{"compound": "Cu5 In1 Te1", "space_group": "P4/mmm, tetragonal", "method": "MACE-MPA-0 (machine-learned potential)", "remark": "without LO-TO splitting", "highest optical phonon frequency at Γ [cm-1]": 186}
{"compound": "C1 Ge3 Si6", "space_group": "Cm, monoclinic", "system": "-1.5% [001] uniaxial strain", "method": "PBEsol", "remark": "without LO-TO splitting", "highest optical phonon frequency at Γ [cm-1]": 644}
{"compound": "Ir1 Rh3", "space_group": "Pm3̄m, cubic", "method": "LDA", "remark": "without LO-TO splitting", "highest optical phonon frequency at Γ [cm-1]": 246}
{"compound": "anhydrous calcium sulfate", "space_group": "I4₁/amd, tetragonal", "method": "r2SCAN", "remark": "without LO-TO splitting", "highest optical phonon frequency at Γ [cm-1]": 1119, "lab value": "CaSO4 (Cmcm): highest zone-centre phonon = 1160 cm⁻¹ (Raman)"}
{"compound": "wurtzite cadmium(II) telluride", "method": "optB88-vdW", "remark": "without LO-TO splitting", "highest optical phonon frequency at Γ [cm-1]": 138, "lab value": "CdTe (F-43m): highest zone-centre phonon = 141 cm⁻¹ (Raman scattering)"}
{"compound": "C5 Hf1 Si4", "space_group": "Cm, monoclinic", "method": "PBEsol", "remark": "without LO-TO splitting", "highest optical phonon frequency at Γ [cm-1]": 1047}
{"compound": "L12 VPt₃", "method": "optB88-vdW", "remark": "without LO-TO splitting", "highest optical phonon frequency at Γ [cm-1]": 176}
{"compound": "S2 Se4 Sn1 Zr2", "space_group": "C2, monoclinic", "method": "HSE06+D3(BJ)", "remark": "without LO-TO splitting", "highest optical phonon frequency at Γ [cm-1]": 318}
{"compound": "Ge2 La1 Mn1 Pd1", "space_group": "I4̄m2, tetragonal", "system": "+1% isotropic strain within the (110) plane", "method": "r2SCAN", "remark": "without LO-TO splitting", "highest optical phonon frequency at Γ [cm-1]": 220}
{"compound": "Mg3 S2 Se4 Zn3", "space_group": "Cm, monoclinic", "system": "+2% axial strain along [010] at fixed cross-section", "method": "HSE06", "remark": "without LO-TO splitting", "highest optical phonon frequency at Γ [cm-1]": 337}
{"compound": "Hf1 O8 Ti1 Zr2", "space_group": "P4̄2m, tetragonal", "system": "-1% isotropic strain within the (100) plane", "method": "PBEsol", "remark": "without LO-TO splitting", "highest optical phonon frequency at Γ [cm-1]": 735}
{"compound": "NbPt2", "space_group": "Immm", "system": "-1.6% biaxial strain in the (001) plane", "method": "PBEsol", "remark": "without LO-TO splitting", "highest optical phonon frequency at Γ [cm-1]": 214}
{"compound": "gallium mononitride", "space_group": "R3m, rhombohedral", "system": "+0.8% isotropic strain within the (0001) plane", "method": "PBEsol", "remark": "without LO-TO splitting", "highest optical phonon frequency at Γ [cm-1]": 696, "lab value": "unstrained GaN (F-43m): highest zone-centre phonon = 552 cm⁻¹"}
{"compound": "Cu1 Fe3", "space_group": "I4/mmm, tetragonal", "method": "PBEsol", "remark": "without LO-TO splitting", "highest optical phonon frequency at Γ [cm-1]": 314}
{"compound": "Ca1 Cd2 Cs2 Se4", "space_group": "C2/m, monoclinic", "system": "biaxially strained by -3% in the (010) plane, cell otherwise fixed", "method": "r2SCAN", "remark": "without LO-TO splitting", "highest optical phonon frequency at Γ [cm-1]": 221}
{"compound": "MgHfCu4", "space_group": "F-43m", "method": "HSE06", "remark": "without LO-TO splitting", "highest optical phonon frequency at Γ [cm-1]": 301}
{"compound": "Pt2 Rh1 Sn1", "space_group": "P4/mmm, tetragonal", "system": "-1.2% [110] uniaxial strain", "method": "r2SCAN", "remark": "without LO-TO splitting", "highest optical phonon frequency at Γ [cm-1]": 202}
{"compound": "Ta2Mn", "space_group": "P21/m", "method": "HSE06", "remark": "without LO-TO splitting", "highest optical phonon frequency at Γ [cm-1]": 263}
{"compound": "Au2 La1 Mg1 Zn2", "space_group": "P3̄m1, trigonal", "method": "r2SCAN", "remark": "without LO-TO splitting", "highest optical phonon frequency at Γ [cm-1]": 215}
{"compound": "Al1 Be1 Sc1 Se4", "space_group": "I4̄, tetragonal", "method": "PET-OMAD-S (machine-learned potential)", "remark": "without LO-TO splitting", "highest optical phonon frequency at Γ [cm-1]": 475}
{"compound": "kesterite-type copper zinc tin sulphide", "system": "+3% axial strain along [001] at fixed cross-section", "method": "r2SCAN", "remark": "without LO-TO splitting", "highest optical phonon frequency at Γ [cm-1]": 331, "lab value": "unstrained Cu2ZnSnS4 (I-4): highest zone-centre phonon = 352 cm⁻¹ (single crystal, polarised Raman scattering)"}
{"compound": "Al2 Ga1 N3", "space_group": "I4/mmm, tetragonal", "system": "-1.6% isotropic strain within the (001) plane", "method": "r2SCAN", "remark": "without LO-TO splitting", "highest optical phonon frequency at Γ [cm-1]": 735}
{"compound": "Fe3Ge", "space_group": "Fm-3m", "system": "+3% biaxial strain in the (110) plane", "method": "r2SCAN", "remark": "without LO-TO splitting", "highest optical phonon frequency at Γ [cm-1]": 301}
{"compound": "Mg1 N4 Sn1 Y2", "space_group": "I4̄2m, tetragonal", "method": "PET-OMat-S (machine-learned potential)", "remark": "without LO-TO splitting", "highest optical phonon frequency at Γ [cm-1]": 582}
{"compound": "Pb2Cd2Se3Te", "space_group": "Pm", "method": "SevenNet-l3i5 (machine-learned potential)", "remark": "without LO-TO splitting", "highest optical phonon frequency at Γ [cm-1]": 162}
{"compound": "Zn3SnO", "space_group": "Pm-3m", "method": "HSE06", "remark": "without LO-TO splitting", "highest optical phonon frequency at Γ [cm-1]": 232}
{"compound": "Ag1 Zn2 Zr1", "space_group": "P4/mmm, tetragonal", "method": "HSE06", "remark": "without LO-TO splitting", "highest optical phonon frequency at Γ [cm-1]": 191}
{"compound": "L12 ZrPt₃", "space_group": "Pm3̄m, cubic", "system": "-1.5% isotropic strain within the (001) plane", "method": "r2SCAN", "remark": "without LO-TO splitting", "highest optical phonon frequency at Γ [cm-1]": 182}
{"compound": "Lu2 Mn3 Ni1 Sn4", "space_group": "C222, orthorhombic", "system": "at the lattice parameters of Lu₂Mn₃NiGe₄", "method": "MACE-MPA-0 (machine-learned potential)", "remark": "without LO-TO splitting", "highest optical phonon frequency at Γ [cm-1]": 359}
{"compound": "Ba1 Br3 Cs1", "space_group": "Pnma, orthorhombic", "method": "optPBE-vdW", "remark": "without LO-TO splitting", "highest optical phonon frequency at Γ [cm-1]": 144}
{"compound": "Fr1 In1 O2", "space_group": "I4̄2d, tetragonal", "method": "PBEsol", "remark": "without LO-TO splitting", "highest optical phonon frequency at Γ [cm-1]": 657}
{"compound": "HgZn3S4", "space_group": "P-4m2", "method": "PBEsol", "remark": "without LO-TO splitting", "highest optical phonon frequency at Γ [cm-1]": 320}